DFT results

Task: estimate the PW91 result for the (010) orthorhombic Ta2O5 surface in Pmmn, No. 59 (19.7 Å film).
Answer: ionization potential (IP) 5.4 eV

Task: estimate the r2SCAN result for the (100) surface of HfSnO4 in Cmmm (13.5 Å film).
Answer: ionization potential (IP) 7.8 eV

Q: What does PBE give for the (10-10) rhombohedral Cs2ClBr surface in R-3m, No. 166 (7.4 Å film)?
A: The ionization potential (IP) is 5.0 eV.

Task: estimate the revPBE+D3(BJ) result for a 2D sheet of Bi2Br2ClI3 (remark: doubtful).
Answer: ionization potential (IP) 6.7 eV

Q: What does r2SCAN give for the (110) surface of chalcopyrite CdGeAs2 in I-42d (8.4 Å film)?
A: The ionization potential (IP) is 5.2 eV.

Q: What does PBE give for a 2D sheet of 2H-WTe2 (3 layers)?
A: The ionization potential (IP) is 4.5 eV.

Q: What does HSE06@PBE give for the (100) orthorhombic SiGe surface in Imm2, No. 44 (7.9 Å film, hydrogen-capped)?
A: The ionization potential (IP) is 5.0 eV.

Task: estimate the PBE result for the (010) surface of SnGeSb2Te5 in Cm (6.2 Å film).
Answer: ionization potential (IP) 4.5 eV

Q: What does PBE give for a 2D sheet of Si2Ge4As3P3 (remark: doubtful)?
A: The ionization potential (IP) is 5.4 eV.

When CuInSe2 (I-42d) is measured, the ionisation energy is 5.65 eV (single crystal, (011) face, photoelectron spectroscopy).
Task: estimate the PBE+D3 result for the (100) orthorhombic CuInSe2 surface in Pmn21, No. 31 (4.1 Å film).
Answer: ionization potential (IP) 4.7 eV

In experiments on WS2 (R3m), the ionisation energy is 5.74 eV (film, 1 layer).
Q: What does rev-vdW-DF2 give for a 2D sheet of hexagonal WS2 in P63/mmc, No. 194 (4 layers)?
A: The ionization potential (IP) is 5.2 eV.

Task: estimate the PBE0 result for the (110) thortveitite-type Cd2V2O7 surface (16.6 Å film).
Answer: ionization potential (IP) 8.6 eV

Task: estimate the PBE result for the (11-20) trigonal Cd2HgSeTe2 surface in P3m1, No. 156 (9.0 Å film).
Answer: ionization potential (IP) 5.2 eV

Q: What does LAK give for the (11-20) surface of Ga5PAs2Sb2 in R3m (8.2 Å film)?
A: The ionization potential (IP) is 5.0 eV.

Task: estimate the PBE result for the (11-20) trigonal SnGe2 surface in P3m1, No. 156 (4.2 Å film, hydrogen-capped).
Answer: ionization potential (IP) 4.9 eV

Task: estimate the PBEsol result for the (100) tetragonal HfTiO4 surface in I-4m2, No. 119 (7.8 Å film).
Answer: ionization potential (IP) 6.9 eV

Measurements on BaS (cubic, Fm-3m) find an ionisation energy of 4.9 eV (298 K, photoelectric threshold).
Task: estimate the PBE+D3(BJ) result for the (110) B1 BaS surface (13.7 Å film).
Answer: ionization potential (IP) 3.9 eV

Q: What does PBEsol give for a Sb_Te center in a sheet of InTe (1 in 18)?
A: The ionization potential (IP) is 5.1 eV.

Q: What does PBEsol+D3(BJ) give for the (100) theta-Al2O3 surface in C2/m, No. 12 (17.3 Å film)?
A: The ionization potential (IP) is 6.9 eV.

Task: estimate the LDA result for the (110) tetragonal Sc2AlN3 surface in I4/mmm, No. 139 (6.6 Å film).
Answer: ionization potential (IP) 4.0 eV

Q: What does HSEsol give for a V_S[0] center (next to 3 Hf) in a sheet of Hf2ZrS6 (27-atom cell)?
A: The ionization potential (IP) is 5.0 eV.

Experiment gives the (110) surface of InP (F-43m) an ionisation energy of 5.85 eV ((110) face, photoemission).
Task: estimate the PBEsol result for the (110) surface of zinc-blende InP in F-43m (12.5 Å film).
Answer: ionization potential (IP) 5.2 eV

Experiment gives AlN (P63mc) an ionisation energy of 9.5 eV (air-exposed epitaxial film, unchanged after sputter and anneal, synchrotron ARUPS).
Task: estimate the HSE06@PBE result for the (11-20) 2H-AlN surface (9.4 Å film).
Answer: ionization potential (IP) 6.8 eV

Task: estimate the PBE result for the (110) tetragonal CsTlClBr surface in P4mm, No. 99 (13.7 Å film).
Answer: ionization potential (IP) 5.2 eV

In experiments on CsCl (Pm-3m), the ionisation energy is 7.71 eV (photoelectric threshold).
Task: estimate the revPBE result for the (110) alpha-CsCl surface in Pm-3m, No. 221 (17.3 Å film).
Answer: ionization potential (IP) 5.3 eV

Q: What does r2SCAN give for a (110) film of CuZnO2 (about 8 Å thick ({110} on the underlying tetragonal axes))?
A: The ionization potential (IP) is 4.7 eV.

Q: What does PBEsol+SOC give for a film, in (111) orientation, of Rb2S (about 9 Å thick, with Na for the outermost Rb)?
A: The ionization potential (IP) is 4.1 eV.

Q: What does r2SCAN give for the (11-20) trigonal Ga2PAs surface in P3m1, No. 156 (7.9 Å film)?
A: The ionization potential (IP) is 5.6 eV.

Q: What does HSE06@PBE give for a 2D sheet of hexagonal PbBr2 in P63mc, No. 186 (1 layer)?
A: The ionization potential (IP) is 7.6 eV.

Task: estimate the HSE06 result for a 2D sheet of r-BN (2 layers) (remark: doubtful).
Answer: ionization potential (IP) 6.5 eV

Q: What does LDA give for the (010) surface of Ba2Sn in Pnma (11.4 Å film)?
A: The ionization potential (IP) is 2.7 eV.

Q: What does LDA give for the (010) monoclinic Cd2HgS2Se surface in Cm, No. 8 (4.1 Å film)?
A: The ionization potential (IP) is 5.8 eV.